Calculated properties

We ran rSCAN on zinc-blende CdSe (space group F-43m) and found that its relative energy vs. the wurtzite polymorph is -0.09 meV per atom.
When stannic sulfide (space group I4/m, no. 87) is calculated with SevenNet-0 (machine-learned potential), the formation energy is -0.3 eV atom⁻¹. Experimentally, SnS2 (P-3m1) has a formation enthalpy of -150 kJ/mol (298 K, thermochemical tables).
When a sheet of NbSe2 (+0.75% biaxial strain in its plane) is calculated with DFT-PBE, the DOS within ~0.2 eV of E_F is 0.921 states/eV per atom, the strain energy is 1.152 meV per atom and the mean in-plane stress (σ_xx + σ_yy)/2 (negative in compression) is 0.876 N/m.
When ordered W0.25Mo0.75Te2 (space group Pmm2, no. 25) is calculated with rev-vdW-DF2 (remark: doubtful: two programs disagree under rev-vdW-DF2), the hole conductivity effective mass (directional harmonic mean) is 1.363 mₑ.
We ran DFT (r2SCAN) on Ge4SnSeTe4 (space group R3m) (remark: doubtful: it includes the strain energy of another functional's geometry) and found that its formation energy is -0.1 eV atom⁻¹.
When CoCuAl2 (space group P4/mmm) (+1.5% uniaxial strain along [100], other dimensions held) is calculated with DFT-PBE, the magnetic moment is 0.1 μB/atom.
We ran PET-OMat-S (machine-learned potential) on TaWRh6 (space group P4/mmm, no. 123) and found that its C44 is 185.9 GPa, its Voigt-Reuss-Hill Poisson ratio ν_VRH is 0.261, its speed of sound (longitudinal, polycrystalline) is 5.724 km/s, its v_t (polycrystal) is 3.254 km/s and its θ_D from the mean sound velocity is 441.0 K.
We ran DFT-PBEsol on IrCo (space group R-3m) (-1.2% uniaxial strain along [0001]) and found that its DOS within ~0.4 eV of E_F is 1.220 states/eV per atom, its largest on-site spin moment is 1.592 μB, its strain energy is 3.278 meV per atom and its uniaxial stress (tension positive) is -6.485 GPa.
When Mn2AlB (space group Pmn21, no. 31) is calculated with MACE-MPA-0 (machine-learned potential), the average volume per atom is 11 Å³ per atom.
When MgCd2Hg3Te6 (space group P3m1, no. 156) is calculated with DFT-PBEsol, the formation energy is -0.3 eV atom⁻¹.
We ran MACE-MPA-0 (machine-learned potential) on ordered SnSe0.5Te0.5 (space group P4/mmm, no. 123) (+1.5% biaxial strain in the (100) plane) and found that its strain energy is 2.962 meV per atom and its average in-plane normal stress (+ tensile, − compressive) is 1.032 GPa.
When Ge2SiN4 (space group Cc) (-1% uniaxial strain along [010]) is calculated with DFT-PBEsol (remark: without LO-TO splitting), the top zone-centre optical mode is 891 cm-1.
When ordered Hf0.375Zr0.625N (space group P-6m2, no. 187) (-0.75% uniaxial strain along [0001]) is calculated with DFT (LDA), the DOS within ~0.4 eV of E_F is 0.240 states/eV per atom, the strain energy is 1.112 meV per atom and the uniaxial stress (tension positive) is -3.891 GPa.
We ran DFT (LDA) on nickelous chloride (space group Fm-3m, no. 225) and found that its formation energy is -0.2 eV atom⁻¹. Measurements on NiCl2 (trigonal, R-3m) find a formation enthalpy of -305 kJ/mol (298 K).
When a two-dimensional structure of ordered W0.5Mo0.5S2 (+2% biaxial strain in its plane) is calculated with GFN1-xTB (tight binding), the strain energy is 8.961 meV per atom and the mean in-plane stress (σ_xx + σ_yy)/2 (negative in compression) is 2.277 N/m.
When beta-quartz germanium(IV) oxide is calculated with DFT-PBEsol (remark: doubtful), the hole conductivity effective mass (directional harmonic mean) is 3.478 mₑ.
When Ti6CN5 (space group C2/m) (-1% biaxial strain in the (100) plane) is calculated with DFT (r2SCAN), the longest N bond length in the first coordination shell is 2.162 Å and the ε_⊥ (normal to the (100) plane) is 0.604 %.
We ran optB88-vdW on ordered PbTi0.5Hf0.5O3 (space group Pmm2, no. 25) and found that its average volume per atom is 14 Å³ per atom.
We ran MACE-MPA-0 (machine-learned potential) on HfMoSi4 (space group F222, no. 22) and found that its average volume per atom is 15 Å³ per atom.
When TiVO4 (space group Pnc2) (-3% uniaxial strain along [001], other dimensions held) is calculated with PET-OMat-S (machine-learned potential), the strain energy is 9.604 meV per atom and the uniaxial stress (tension positive) is -10.16 GPa.
When ordered Ga0.8Al0.2P (space group R3m, no. 160) is calculated with optB88-vdW, the conduction-band effective mass is 0.11 mₑ.
When ordered Sc0.75Ga0.25N (space group Pm, no. 6) (on the lattice of In3GaN4) is calculated with rev-vdW-DF2, the calculated minimum direct band gap is 2.554 eV.
When MoSn2 (space group P6222, no. 180) is calculated with GLLB-SC (remark: doubtful: the k-points may have missed a band edge, or a crossing of bands), the calculated bandgap is 0.5 eV.
When Ir3CuAl12 (space group Pmm2, no. 25) (at 2.5 GPa) is calculated with DFT-PBE, the average volume per atom is 15 Å³ per atom.
We ran MACE-MPA-0 (machine-learned potential) on CdGeO3 (space group R-3c) (+2% biaxial strain in the (0001) plane) and found that its average volume per atom is 11 Å³ per atom. When unstrained CdGeO3 (C2/c) is measured, the volume is 13.41 Å³/atom (diffraction).
We ran PBE+SOC on TaMo2N3 (space group P-6m2, no. 187) and found that its formation energy is -0.6 eV atom⁻¹.
When zirconium silicon telluride (space group P4/nmm, no. 129) is calculated with PET-MAD-S 1.6 (machine-learned potential) (remark: doubtful: it relaxed to a cell whose proportions differ from the given one's by over 8%), the bulk modulus B is 33 GPa. In experiments on ZrSiTe (P4/nmm), the bulk modulus is 40.9 GPa (single crystal, high-pressure single-crystal X-ray diffraction).
When anatase titanium(IV) oxide (-2% biaxial strain in the (001) plane) is calculated with B3LYP, the calculated bandgap is 4.1 eV. Experiment gives unstrained TiO2 (I41/amd) a band gap of 3.4 eV.
We ran DFT-PBE on vacancy-ordered double perovskite Rb2SnBr6 (space group Fm-3m) (on the lattice of Rb2SnCl6) and found that its average nearest-neighbor distance ⟨d_NN⟩ is 2.856 Å and its avg. 1NN shell distance (Br site) is 2.619 Å.
We ran SevenNet-l3i5 (machine-learned potential) on Ga2AlAsSb2 (space group P3m1, no. 156) (+0.5% biaxial strain in the (0001) plane) (remark: without LO-TO splitting) and found that its top zone-centre optical mode is 314 cm-1.
When ordered PbSi0.5Ge1.5 (space group Cm, no. 8) is calculated with DFT-PBEsol, the average volume per atom is 28 Å³ per atom.
When GeSiCSn (space group Pmn21, no. 31) (+3% uniaxial strain along [100], other dimensions held) is calculated with DFT (LDA), the DOS within ~0.2 eV of E_F is 0.282 states/eV per atom.